DFT results

| compound | space group | case | expt. | theory | theoretical band gap [eV] |
|---|---|---|---|---|---|
| Na₂BaSrBi₂ | #115 | - | - | r2SCAN meta-GGA | 1.1 |
| Ag2HgGaF6 | C2/m | - | - | DFT-LDA | 0.0 |
| GaS | #58 | - | GaS (P63/mmc): band gap 2.55 eV (derivative of transmittance and reflectance spectra) | LAK | 2.4 |
| ScTi₅W₂Zn₄ | #139 | - | - | r2SCAN meta-GGA | 0.0 |
| AlGa₂P₃Ge₃S₃ | #157 | - | - | HISS | 1.9 |
| B2 VRu | - | +3% biaxial strain in the (110) plane | unstrained VRu (CsCl type, Pm-3m): band gap 0 eV (a metal, no gap) | GW (G₀W₀@PBE) | 0.0 |
| InAsO₃ | #160 | - | - | r2SCAN meta-GGA | 3.4 |
| Ti2RuMoN4 | P-6m2 | - | - | HSE06 hybrid DFT | 0.0 |
| GaAl₃BAs₅ | #160 | -0.75% biaxial strain in the (0001) plane | - | r2SCAN+D3(BJ)-ATM | 0.5 |
| Mg₂ZnS₃ | #164 | on the lattice of Mg2ZnSe3 | - | evGW0@r2SCAN | 2.9 |
| FrAuS | #63 | - | - | rMS-RPBEl | 1.9 |
| SrMoO₄ | #15 | on the lattice of HgMoO4 | - | DD-PBE0 | 5.4 |
| Cd₂MgHg₂ZnS₆ | #8 | -3% biaxial strain in the (001) plane | - | DD-RSH-CAM | 2.3 |
| GaBP2 | P-4m2 | +0.8% uniaxial strain along [100] | - | HSEsol | 1.1 |
| Cs3KLi2P2 | Pm | +1.12% shear strain between [001] and [010] | - | DD-RSH-CAM | 2.0 |
| Ba₂LuPO₆ | #225 | +0.8% biaxial strain in the (001) plane | - | optPBE-vdW | 4.0 |